Computed values

NbCo2Al (P4/mmm) by MACE-MPA-0 (machine-learned potential) -> volume per atom 13 Å³/atom
ScAlN2 (P-4m2) by DFT (LDA) (remark: doubtful: it includes the strain energy of another functional's geometry) -> excess enthalpy over a mechanical mixture of F-43m AlN and F-43m ScN 103.6 meV/atom
SnGeBi4Te8 (P-1), Sb_Te (site 2 of 4), 1 out of 16 by DFT (r2SCAN) -> calculated largest energy gap near the Fermi level 0.479 eV, calculated energy separation between the highest filled and lowest empty states 0.000 eV
MnFeNi6 (Fm-3m) by DFT-PBEsol -> volume per atom 11 Å³/atom
stishovite (silicon dioxide), (100) facet, slab thickness = 18.9 Å by LAK (remark: doubtful: it includes the strain energy of another functional's geometry) -> γ_surf 1.3 J m⁻²; vs experiment: SiO2 (amorphous): mean surface energy 0.259 J/m² (296 K, surface enthalpy, dried precipitated silica gel, heat of solution calorimetry)
elemental silicon (Si), (110) facet, H-passivated thin film, t = 3.8 Å by SCAN -> ionization potential (IP) 5.3 eV
w-boron nitride (P6_3mc), V_B⁰, calculated in a cell of 36 atoms by DFT-PBEsol (remark: doubtful: the moment doesn't fit the electron count, so bands are partly filled on this k-mesh) -> total spin moment ms of the cell 1.312 Bohr magnetons, largest atomic spin magnetic moment 0.206 Bohr magnetons
AgCuI2 (P2_1/m) by PBE+D3(BJ) -> a 6.064 Å, lattice parameter b 4.195 Å, unit-cell parameter c 8.693 Å, mass density 6.387 g/cm3, nearest-neighbor distance averaged over all atoms 2.691 Å, interaxial angle β in the conventional cell 90.52 degrees
Hf2ZrW3N6 (P-6), neutral Hf vacancy (site 2 of 2), 36-atom cell by DFT-PBE -> N(E) within ~0.4 eV of EF 0.246 states/eV per atom
K2Y2SO3 (Pm) by DFT-PBEsol -> E_form -2.6 eV atom⁻¹
h-MgO (P63/mmc), (11-20) surface, 7.0 Å film by HSE06@PBE -> ionization potential (IP) 6.6 eV; vs experiment: MgO (Fm-3m): ionisation energy 6.7 eV (MIES)
tetragonal LaC2 (I4/mmm), (001) surface, 13.1 Å film by DFT (LDA) -> vacuum work function 4.4 eV
BiAuO3 (Ama2) by DFT-PBEsol (remark: doubtful) -> E_form -0.7 eV atom⁻¹
HfZrTi2O8 (Cmm2), P_O (site 2 of 4), 3.12% P substitution by DFT-PBEsol -> a 6.610 Å, lattice parameter b 6.941 Å, unit-cell parameter c 6.200 Å, average distance from the dopant site to its 3 nearest neighbors 2.456 Å, relative change in volume per atom 3.546 %
Al3As2Sb (P3m1) by DFT-PBE -> E_form -0.3 eV atom⁻¹
nickel thiophosphate (NiPS3) (C2/m), 2D form, 2-layer-thick film by PBE+D3(BJ) (remark: not the ground state) -> vacuum work function 5.2 eV
LaScAl2O6 (Imm2), (100) surface, 10.6 Å film by hybrid DFT (HSE06) (remark: doubtful: the cells may differ in a second way, such as a distortion that only some of them made, so their differences needn't come from the stated change) -> ionization potential (IP) 6.6 eV
TiNbSi4 (P21/m) by DFT-PBE (remark: doubtful: it includes the strain energy of another functional's geometry) -> E_form -0.5 eV atom⁻¹
WMoS4, V substituting for W in a sheet, 1 in 6 by hybrid DFT (HSE06) (remark: doubtful) -> electron affinity (EA) 5.8 eV
3R-tungsten disulphide, 2D form, 2-layer-thick film by PBE+D3(BJ) (remark: doubtful) -> ionization potential (IP) 5.3 eV; vs experiment: WS2 (R3m): ionisation energy 5.74 eV (film, 1 layer)
PbBrI (R3m), 2D form, 1-layer by DFT (LDA) -> energy of cleavage 0.1 J m⁻²
lithium iodate (LiIO3) (P6_3), V_O⁰, calculated in a cell of 30 atoms by DFT-PBEsol -> calculated largest energy gap near the Fermi level 2.019 eV, calculated energy separation between the highest filled and lowest empty states 2.019 eV; vs experiment: undoped LiIO3 (P63): band gap 4.43 eV (experimental indirect gap at room temperature)
TaNbN2 (Imm2), (100) surface, 7.2 Å film by optB88-vdW -> vacuum work function 5.0 eV
TaNbCo4 (F-43m), Ta_Co⁰, 24-atom host supercell, chemical potentials taken from the elemental phases by MACE-MPA-0 (machine-learned potential) -> formation enthalpy 0.7 eV
CaAsTe3 (R-3), 2D form, 3-layer-thick film by MACE-MPA-0+D3(BJ) (machine-learned potential) -> energy of cleavage 0.4 J m⁻²
PbSiCl6 (C2) by optB88-vdW -> volume per atom 29 Å³/atom
indium(III) antimonide (InSb), (110) facet, slab thickness = 6.9 Å by hybrid DFT (HSE06) -> ionization potential (IP) 4.9 eV; vs experiment: ionisation energy 4.77 eV (single crystal, (110) face, 300 K, p-type, 5e14 cm-3, photoelectric emission)
cobalt monosilicide (CoSi), (110)-oriented film, thickness ~10 Å, Ni replacing the outermost Co atoms by DFT-PBE -> calculated energy band gap 0.0 eV
PdAg2, (001)-oriented film, ~9 Å thick ({110} of the parent cubic lattice), outermost Ag replaced by Cu by DFT-PBE -> nearest-neighbor distance averaged over all atoms 2.592 Å, vertical distance between the top and bottom atoms 6.497 Å, separation between a replacement atom and the closest atom in the rest of the thin film 2.554 Å
aluminium nitride (AlN), (11-20)-oriented film, thickness ~11 Å, In replacing the outermost Al atoms by DFT-PBE -> ionization potential (IP) 5.1 eV
CdSe, (10-10) film, about 15 Å thick, with Te for the outermost Se by RPBE -> ionization potential (IP) 5.0 eV
AlBNSb (P3m1) by DFT (r2SCAN) -> N(E) within ~0.4 eV of EF 0.077 states/eV per atom